Simulation summary

With TPSS, we obtain for orthorhombic HfTa2NbN4 (hafnium tantalum niobium nitride) (Cmmm) a density of states within about 0.2 eV of the Fermi level of 0.383 states/eV per atom. In the lab, InP (F-43m) shows a volume of 25.27 Å³/atom (diffraction). Calculations on zinc-blende InP (F-43m) with GFN1-xTB (tight binding) yield a volume of 26.7 Å³ per atom. With GGA-PBEsol, we obtain for orthorhombic Fe2Pt3PdNi2 intermetallic (Pmm2) (uniaxially strained by -2.4% along [001], zero transverse strain) a density of states within about 0.2 eV of the Fermi level of 0.929 states/eV per atom, a spin polarisation near the Fermi level of -52.11 %, a largest spin moment on one atom of 3.061 μB and a uniaxial stress, positive in tension of -8.044 GPa. With GW (G0W0 from PBE), we obtain for ZrTiCo2Sb2 (P-4m2) a calculated band gap of 1.13 eV. Calculations on tetragonal HgBa2CuO4 (mercury barium copper oxide) (P4/mmm) (uniaxially strained by +1.5% along [100], zero transverse strain) with GGA-PBEsol (remark: doubtful) yield a uniaxial stress, positive in tension of 1.978 GPa. With AM05, we obtain for blue gold (AuIn2) a density of states within about 0.2 eV of the Fermi level of 0.345 states/eV per atom and a mean Fermi velocity of 11.79 10⁵ m/s. With PET-OMAD-S (machine-learned potential), we obtain for rhombohedral Ag2Cu2Al intermetallic (R3m) a volume of 14.4 Å³ per atom. Calculations on monoclinic Bi2Sb2SeTe5 (Cm) with PBE+D3(BJ) (remark: doubtful: the gap is so narrow that the bands may be crossed or inverted) yield a calculated band gap of 0.04 eV.